DFT results

## GdMo2Co10 in Immm
PBE+U results
net spin moment: 0.42 μB/atom
lab value: GdMo2Co10 (alloy, I4/mmm): saturation moment per atom 0.1462 μB (4.2 K, free-powder magnetization extrapolated to zero field)